Task: estimate the r2SCAN+rVV10 result for the (20-1) facet of AgCaZn (space group C2/m).
Answer: E_surf 0.84 J m⁻²

Task: estimate the GGA-PBEsol result for Cu2DyGe2 (space group I4/mmm) (remark: 4f moments left out).
Answer: total magnetic moment per atom 0.00 μB per atom

Q: What does r2SCAN+rVV10 give for Au3Rh3Sc2 (space group P4mm)?
A: The E_f is -0.70 eV atom⁻¹.

Task: estimate the r2SCAN+rVV10 result for Cu2S2Se2SiZn (space group C2).
Answer: total magnetic moment per atom 0.00 μB per atom

Q: What does r²SCAN give for rhombohedral NiS?
A: The cell volume per atom is 13.9 Å³/atom.
When it is measured, the volume is 13.96 Å³/atom (diffraction).

Q: What does r²SCAN give for a neutral Tb-site vacancy (V_Tb) in InIr2Tb2 (space group C2/c) (remark: 4f moments left out)?
A: The M_tot(with vacancy) − M_tot(pristine) is 0.00 μ_B.

Task: estimate the r²SCAN result for Ag8Ge7NbP24Si8 (space group Cm).
Answer: largest site-resolved magnetic moment 0.74 μ_B, Js 0.00 T, absolute DOS spin polarization at EF 0.00 % and E(lowest non-FM order) − E(FM) -6 meV per magnetic atom

Task: estimate the r²SCAN result for MgZrN2 (space group R-3m).
Answer: cell volume per atom 11.4 Å³/atom

Q: What does HSE give for HgTe3Zn2 (space group Cc)?
A: The calculated bandgap is 1.44 eV.

Task: estimate the r²SCAN result for Ir3O8Sr2 (space group R-3m).
Answer: elongation of the equilibrium crystal shape 1, particle flatness (Wulff model) 1.36, ⟨γ⟩_Wulff 1.067 J m⁻², formation energy ΔEf for a 5 nm crystallite -1.472 eV atom⁻¹ and Wulff crystal sphericity 0.92

Task: estimate the r²SCAN result for Fe19O48Si12 (space group P-1).
Answer: total magnetic moment per atom 0.05 μB per atom

Task: estimate the r2SCAN+rVV10 result for Li2Tl2SnTe4 (space group Fmm2).
Answer: incompressibility 24 GPa